First-principles data

1. Al4GeO8 (space group C2/m, #12): MACE-MPA-0 (machine-learned potential) polycrystalline shear modulus in the Voigt-Reuss-Hill approximation 95.35 GPa, aggregate Young's modulus Y (VRH) 240.9 GPa, Poisson's ratio (Hill) 0.263, longitudinal wave velocity of the polycrystalline aggregate 8.765 km/s, v_t (polycrystal) 4.970 km/s, θ_D from elastic constants 758.4 K
2. Li2CdCl2Br2 (space group Cmmm, #65): PET-MAD-S 1.6 (machine-learned potential) polycrystalline shear modulus in the Voigt-Reuss-Hill approximation 12.05 GPa, aggregate Young's modulus Y (VRH) 31.23 GPa, Poisson's ratio (Hill) 0.296, longitudinal wave velocity of the polycrystalline aggregate 3.330 km/s, v_t (polycrystal) 1.794 km/s, θ_D from elastic constants 210.8 K
3. Li2MgZnN2 (lithium magnesium zinc nitride) (space group R3m, #160): PET-OMat-S (machine-learned potential) polycrystalline shear modulus in the Voigt-Reuss-Hill approximation 79.48 GPa, aggregate Young's modulus Y (VRH) 190.6 GPa, elastic stiffness c11 206.8 GPa, elastic stiffness c12 47.15 GPa, elastic stiffness c13 62.92 GPa, elastic stiffness c33 190.5 GPa
4. Tl2LiAgThO4 (space group Cm, #8): MACE-MPA-0 (machine-learned potential) polycrystalline shear modulus in the Voigt-Reuss-Hill approximation 8.71 GPa, aggregate Young's modulus Y (VRH) 23.15 GPa, Poisson's ratio (Hill) 0.328, longitudinal wave velocity of the polycrystalline aggregate 2.274 km/s, v_t (polycrystal) 1.150 km/s, θ_D from elastic constants 135.1 K
5. β-silicon carbide: PET-OMAD-S (machine-learned potential) polycrystalline shear modulus in the Voigt-Reuss-Hill approximation 172.7 GPa, aggregate Young's modulus Y (VRH) 407.8 GPa, elastic stiffness c11 369.6 GPa, elastic stiffness c12 134.1 GPa, elastic stiffness c44 223.3 GPa, Poisson's ratio (Hill) 0.180; vs experiment: shear modulus 168.3 GPa (β, cubic), Young's modulus 440 GPa (polycrystal, CVD, over 99.99% dense), C11 395 GPa, C12 142 GPa (β, single crystal, 298 K), C44 256 GPa (zinc blende (3C, beta), quoted earlier experiment), Poisson's ratio 0.17 (β)
6. AlGa3N2Sb2 (space group P3m1, #156): MACE-MPA-0 (machine-learned potential) polycrystalline shear modulus in the Voigt-Reuss-Hill approximation 12.66 GPa, aggregate Young's modulus Y (VRH) 35.30 GPa, elastic stiffness c11 111.9 GPa, elastic stiffness c12 54.20 GPa, elastic stiffness c13 21.52 GPa, elastic stiffness c33 90.96 GPa
7. strontiofluorite (strontium fluoride), relaxed from Pnma: PBEsol polycrystalline shear modulus in the Voigt-Reuss-Hill approximation 34.58 GPa, aggregate Young's modulus Y (VRH) 89.71 GPa, elastic stiffness c11 125.9 GPa, elastic stiffness c12 47.76 GPa, elastic stiffness c44 32.06 GPa, Poisson's ratio (Hill) 0.297; vs experiment: shear modulus 34.6 GPa (fluorite, 300 K, Hill average of single-crystal constants, ultrasonic pulse), Young's modulus 89 GPa, C11 123.5 GPa (fluorite, single crystal, 300 K, ultrasonic), C12 44.6 GPa (single crystal, 298 K, adiabatic), C44 31.28 GPa (fluorite, single crystal, 300 K, ultrasonic), Poisson's ratio 0.29 (cubic, 293 K, polycrystal average from single-crystal data)
8. intermetallic MoSn2 (space group I4/mcm, #140): PET-OMAD-S (machine-learned potential) polycrystalline shear modulus in the Voigt-Reuss-Hill approximation 69.28 GPa, aggregate Young's modulus Y (VRH) 175.5 GPa, elastic stiffness c11 216.5 GPa, elastic stiffness c12 69.55 GPa, elastic stiffness c13 80.22 GPa, elastic stiffness c33 237.2 GPa
9. NiPd5GeSi2 (space group Amm2, #38): MACE-MPA-0 (machine-learned potential) polycrystalline shear modulus in the Voigt-Reuss-Hill approximation 42.89 GPa, aggregate Young's modulus Y (VRH) 118.0 GPa, Poisson's ratio (Hill) 0.376, longitudinal wave velocity of the polycrystalline aggregate 4.820 km/s, v_t (polycrystal) 2.150 km/s, θ_D from elastic constants 297.5 K
10. intermetallic Y4MgZn (space group P4/mmm, #123): SevenNet-0 (machine-learned potential) polycrystalline shear modulus in the Voigt-Reuss-Hill approximation 9.77 GPa, aggregate Young's modulus Y (VRH) 27.48 GPa, elastic stiffness c11 58.43 GPa, elastic stiffness c12 46.25 GPa, elastic stiffness c13 43.30 GPa, elastic stiffness c33 59.83 GPa
11. Na2SrBr4 (sodium strontium bromide) (space group C2/m, #12): PET-OMAD-S (machine-learned potential) polycrystalline shear modulus in the Voigt-Reuss-Hill approximation 5.37 GPa, aggregate Young's modulus Y (VRH) 14.32 GPa, highest zone-center phonon frequency of the computed cell 173.6 cm-1, Poisson's ratio (Hill) 0.333, longitudinal wave velocity of the polycrystalline aggregate 2.520 km/s, v_t (polycrystal) 1.262 km/s
12. YVO4 (space group P4/nbm): PBEsol polycrystalline shear modulus in the Voigt-Reuss-Hill approximation 53.57 GPa, aggregate Young's modulus Y (VRH) 143.8 GPa, ΔE (vs. I41/amd phase) 74.58 meV/atom, Poisson's ratio (Hill) 0.342, longitudinal wave velocity of the polycrystalline aggregate 6.748 km/s; vs experiment: YVO4 (I41/amd): Young's modulus 133 GPa, Poisson's ratio 0.33 (single crystal, Nd-doped)